bcc iron | revPBE+D3 | bulk modulus: 212 GPa; vs experimental value: bulk modulus = 160 GPa (approximate value)
fluorite-type cobalt disilicide | PET-OMat (a learned potential that was trained on PBE), at its own relaxed structure and not DFT's | volume: 12.8 Å³/atom; vs experimental value: volume = 12.87 Å³/atom (diffraction)
orthorhombic calcium chloride (space group Pnnm) | r2SCAN+rVV10 | formation energy: -2.80 eV/atom; vs experimental value: formation enthalpy = -795.1 kJ/mol (298 K, Kubaschewski thermochemical tables)
CuSe3Br (space group Pmna) | vdW-DF3-opt2 | bulk modulus: 24 GPa
HgIn₂Te₄ (space group I-42m) | B3LYP | isotropic shear modulus: 12.8 GPa | isotropic Young's modulus: 32.1 GPa | isotropic Poisson's ratio: 0.248 | elastic constant C11: 33.5 GPa | elastic constant C12: 19.6 GPa | elastic constant C13: 13.8 GPa; vs experimental value: C11 = 43.1 GPa (defect stannite, single crystal, 77 K, ultrasonic), C12 = 25.4 GPa (defect stannite, single crystal, ultrasonic pulse superposition), C13 = 21.8 GPa (defect stannite, single crystal, 77 K or room temperature, ultrasonic pulse superposition)
silver(I) tungstate (space group Pnn2) | optB88-vdW | formation energy: -1.45 eV/atom; vs experimental value: Ag2WO4 (phase not stated): formation enthalpy = -221.2 kcal/mol (298 K)
CsNbB₂O₆ (space group Pmn2₁) | LAK | formation energy: -2.74 eV/atom
spinel cadmium ferrite, at the r2SCAN+U geometry | HSE06 | calculated least direct gap: 3.45 eV; vs experimental value: CdFe2O4 (alloy, Fd-3m): smallest direct gap = 2.1 eV (film, 130 nm, optical absorption)
LiSAF (LiSAF) | vdW-DF3-opt2 | volume: 12.8 Å³/atom
Li₂In₂SiSe₆ (space group Cc) | LDA | lattice constant a: 12.452 Å | lattice constant b: 7.216 Å | lattice constant c: 12.412 Å | cell angle β: 110.36 degrees; vs experimental value: a = 12.621, b = 7.379, c = 12.58 Å (single crystal, 296 K, single-crystal diffraction, on the paper's own axes)
antifluorite sodium selenide | r2SCAN0 | lattice constant a: 6.770 Å; vs experimental value: a = 6.81 Å (fluorite, X-ray diffraction)
2H-tungsten diselenide | r2SCAN | volume: 21.9 Å³/atom; vs experimental value: volume = 20.26 Å³/atom (diffraction)